When AgCoIn2Bi2 (space group F222) is calculated with PET-OMat-S (machine-learned potential), the wavenumber of the lowest-lying optical phonon at the Brillouin zone centre (negative if imaginary) is 24.62 cm⁻¹.
We ran r2SCAN on Rb₂AgTlI₄ (space group P2/m) (remark: doubtful) and found that its hole effective mass (harmonic mean over directions) is 1.379 m_e.
We ran HSE06 on NaYO2 (space group R3m) and found that its volume is 14.3 Å³ per atom. In experiments on NaYO2 (C2/c), the volume is 13.62 Å³/atom (diffraction).
When ScHfCo₄ (space group F4̄3m) is calculated with WC, the calculated bandgap energy is 0.00 eV.
When BaCaIrAgN (space group Imma) is calculated with LDA, the formation energy from the elements is -0.69 eV per atom.
We ran PBEsol on Mg₄Sb₂O (space group I4/mmm) (constrained to the Mg₄Bi₂O lattice) (remark: without LO-TO splitting) and found that its highest phonon wavenumber at q = 0 (without LO–TO splitting) is 340 cm⁻¹.
When BaPtAl₆ (space group P4/mmm) is calculated with PBEsol, the formation energy from the elements is -0.49 eV per atom.
We ran r2SCAN on ZrGe (space group Cmcm) and found that its lattice parameter a is 3.829 Å, its lattice parameter b is 10.14 Å, its unit-cell edge length c is 3.865 Å, its ρ is 7.249 g/cm3 and its average nearest-neighbour interatomic distance is 2.684 Å.
We ran r2SCAN on SrMgZnGa₂ (space group I4̄m2) and found that its phonon resistivity ρph perpendicular to c at T = 300 K is 16.66 micro-ohm cm, its ρc (phonon-limited, 300 K) is 10.33 micro-ohm cm, its dimensionless electron–phonon coupling λel-ph is 0.368 and its electronic mean free path at T = 300 K is 10.55 nm.
When Mg₃STe₂ (space group Imm2) is calculated with r2SCAN, the volume is 29.6 Å³ per atom.
We ran r2SCAN on LaNiGe₃ (space group I4mm) and found that its ρ is 7.343 g/cm3, its average nearest-neighbour interatomic distance is 2.540 Å, its lattice parameter a is 4.404 Å, its unit-cell edge length c is 9.687 Å and its ⟨dNN⟩ (Ni site, 5-fold coordination) is 2.383 Å.
We ran HSE12s on PdCuIn₂ (space group Fm3̄m) and found that its wavenumber of the lowest-lying optical phonon at the Brillouin zone centre (negative if imaginary) is 88.64 cm⁻¹.
When Y₃Au₂In (space group P4/mmm) (-2% (100) biaxial strain) is calculated with PBEsol, the density of states N(E) averaged over approximately EF ± 0.2 eV is 0.682 states/eV per atom, the strain energy per atom is 5.471 meV atom⁻¹ and the average in-plane stress (tensile positive) is -1.950 GPa.
When Ag4Si (space group Cmmm) is calculated with PET-MAD-S 1.6 (machine-learned potential), the compression modulus is 85 GPa.
We ran r2SCAN on ZrNbV4 (space group F-43m) (+1% uniaxial strain along [111], other dimensions held) and found that its wavenumber of the lowest-lying optical phonon at the Brillouin zone centre (negative if imaginary) is 145.2 cm⁻¹.
When FeCo₃Al₂ (space group P4/mmm) is calculated with PBEsol+DMFT, the maximum long-time d-shell magnetic moment in the paramagnetic phase is 2.552 Bohr magnetons and the maximum equal-time d-shell moment is 2.770 Bohr magnetons.